Calculated properties

formula; space group; system; experiment; method; remark; result
Pt4Ni2Ge3; Amm2, no. 38; -; -; LDA; -; volume 14 Å3/atom
monoclinic Ga2O3; -; +1% uniaxial strain along [010]; -; PBE; -; "E(ε) − E(0) 0.749 meV atom⁻¹; longitudinal stress in uniaxial tension (+) or compression (−) 2.373 GPa"
AsMnO3; I4mm, no. 107; -; -; rev-vdW-DF2; -; magnetic moment 0.2 μB per atom
transjordanite (Ni2P); -; -; -; r2SCAN; -; DOS near EF (about ±0.2 eV) 0.567 states/eV per atom
Mn3Fe3Cd2; P-6m2, no. 187; -; -; PBEsol; -; formation enthalpy 0.4 eV per atom
WIr3O8; C2/m, no. 12; +1.5% biaxial strain in the (100) plane; -; PBEsol; -; longest O bond length in the first coordination shell 2.050 Å
α-PtO2; P-3m1, no. 164; +2.4% biaxial strain in the (0001) plane; -; LDA; -; "E(ε) − E(0) 18.26 meV atom⁻¹; average in-plane stress (tensile positive) 11.22 GPa"
LaScAl2O6; R32; -; -; PBE; -; calculated lowest direct bandgap 3.821 eV
defect chalcopyrite CdIn2Te4; -; +0.8% uniaxial strain along [001]; unstrained CdIn2Te4 (I-4): electron mass = 0.15 m_e (approximate, nearly independent of composition across the CdIn2Se4-CdIn2Te4 alloys, thermoelectric power); PBE; -; effective mass of electrons 0.09 m0
SrZrB4C4; P4/m, no. 83; -; -; PET-OMAD-S (machine-learned potential); -; "Hill-averaged shear modulus GH 126.7 GPa; Young's modulus (Voigt–Reuss–Hill average) 306.7 GPa; elastic constant C11 506.3 GPa; elastic constant C12 186.2 GPa; elastic constant C13 51.34 GPa; elastic constant C33 206.3 GPa"
monoclinic CsH2PO4; P21/m, no. 11; -1.5% biaxial strain in the (001) plane; unstrained CsH2PO4 (P21/m): volume = 14.67 Å³/atom (diffraction); PBE; -; volume 15 Å3/atom
Re2FeCu; Pmm2, no. 25; -; -; MACE-MPA-0 (machine-learned potential); -; volume 13 Å3/atom
K2CuBiI6; Fm-3m, no. 225; -; -; PET-OMAD-S (machine-learned potential); -; volume 39 Å3/atom
WVSe2Te2; -; two-dimensional (2D) nanosheet, +3% uniaxial strain along a shortest lattice vector; -; PBEsol; -; "DOS near EF (about ±0.2 eV) 0.516 states/eV per atom; E(ε) − E(0) 4.032 meV atom⁻¹; 2D uniaxial stress σ (positive in tension) 1.323 N/m"
Cs2Cu3ZrF12; R-3m, no. 166; -; -; PBE; doubtful; magnetic moment 0.2 μB per atom
TiNbN2; C2/m, no. 12; -; -; r2SCAN; -; DOS near EF (about ±0.4 eV) 0.420 states/eV per atom